ferroelastic Pb3(PO4)2: calculated and measured properties

Formation energy
- calculated, vdW-DF3-opt2: -2.016 eV/atom
- calculated, r2SCANh: -2.07 eV/atom
- calculated, r2SCAN+rVV10: -2.11 eV/atom
- calculated, r2SCAN: -2.063 eV/atom
- lab: -2594 kJ/mol, or -2.068 eV/atom (formation enthalpy, 298.15 K)
- lab: -620.3 kcal/mol, or -2.069 eV/atom (formation enthalpy, single crystal, 298 K)

Volume
- calculated, r2SCAN+rVV10: 13.71 Å³/atom
- calculated, r2SCANh: 14.28 Å³/atom
- calculated, vdW-DF3-opt2: 13.95 Å³/atom
- calculated, r2SCAN: 14.28 Å³/atom
- lab: 13.72 Å³/atom (diffraction)
- lab: 13.90 Å³/atom (298 K, diffraction)
- lab: 13.93 Å³/atom (diffraction)
- lab: 15.05 Å³/atom (diffraction)

Density
- calculated, vdW-DF3-opt2: 7.43 g/cm³
- calculated, r2SCANh: 7.26 g/cm³
- calculated, r2SCAN: 7.26 g/cm³
- calculated, r2SCAN+rVV10: 7.56 g/cm³
- lab: 7.38 g/cm³ (low-temperature monoclinic, single crystal, directly measured density)